compound	symmetry	case	method	remark	result	measured
V2ZnAl	P4/mmm	on the lattice of Mn2ZnAl	PBE	-	density of states within about 0.2 eV of the Fermi level 0.644 states/eV per atom; mean Fermi velocity 3.246 10⁵ m/s	-
trigonal HfZr2O6	P-3m1	-	HSE06@PBE	-	calculated band gap 5.47 eV	-
orthorhombic ordered Mg0.5Zn0.5O	Ima2	+0.75% [010] uniaxial strain	vdW-DF-C09	-	calculated smallest direct gap 1.831 eV	Mg0.5Zn0.5O (alloy, P63mc): band gap 4.5 eV (film)
tetragonal MnCo6Pt	P4/mmm	-	PBEsol	-	volume 11.0 Å³ per atom	-
rhombohedral ordered Si0.5Ge0.5	R-3m	+2% [11-20] uniaxial strain	PBE	-	calculated smallest direct gap 0.600 eV	-
HfN	P63/mmc	at 5 GPa	PBE	-	volume 11.4 Å³ per atom	HfN (Fm-3m) at ambient pressure: volume 11.53 Å³/atom (diffraction)
monoclinic Ba3Cd2As4	C2/m	biaxially strained by -1% in the (100) plane	PBE	-	longest distance from Ba to its first shell of neighbours 4.039 Å; strain normal to the (100) plane 0.551 %	-
orthorhombic AlTaO4	Cmmm	biaxially strained by +2% in the (100) plane	PBE	-	longest distance from Al to its first shell of neighbours 2.040 Å; strain normal to the (100) plane -0.352 %	-
27R-SiC	-	-0.8% [11-20] uniaxial strain	PBEsol	-	lattice constant a 3.076 Å; lattice constant c 68.03 Å; density 3.241 g/cm³; mean distance to the nearest neighbour 1.878 Å; shortest distance from C to its first shell of neighbours 1.877 Å; longest distance from C to its first shell of neighbours 1.893 Å	unstrained SiC (27R, R3m): a = 3.073, c = 67.86 Å, density 3.21 g/cm³
orthorhombic ordered Sn0.5Si0.5O2	Cmmm	biaxially strained by +0.75% in the (001) plane	HSE06	-	calculated smallest direct gap 3.553 eV	-
cubic NaSbF6	Fm-3m	+1.6% [110] uniaxial strain	PBEsol	doubtful	hole mass (harmonic mean over directions) 5.344 m_e	-
cubic CdTe2	Pa-3	-	MACE-MPA-0+D3(BJ) (machine-learned potential)	-	longitudinal speed of sound in a polycrystal 3.009 km/s; transverse speed of sound in a polycrystal 1.448 km/s; elastic Debye temperature 155.4 K	-
rhombohedral GaS	R-3m	biaxially strained by +2.4% in the (0001) plane	PBE+D3(BJ)	-	strain normal to the (0001) plane -1.425 %	-
orthorhombic Co2Ge	Pnma	-	LDA (VWN)	-	density of states within about 0.4 eV of the Fermi level 1.112 states/eV per atom; spin polarisation near the Fermi level -12.06 %; largest spin moment on one atom 0.373 μB	-
HfTaCSi	R3m	-	PET-OMat-S (machine-learned potential)	-	volume 14.8 Å³ per atom	-
Ge3Si	P-4m2	-	PET-OMAD-S (machine-learned potential)	-	elastic constant C44 53.04 GPa; Poisson's ratio (Hill average) 0.247; Vickers hardness (empirical estimate) 6.450 GPa; longitudinal speed of sound in a polycrystal 5.226 km/s; transverse speed of sound in a polycrystal 3.031 km/s; elastic Debye temperature 357.6 K	-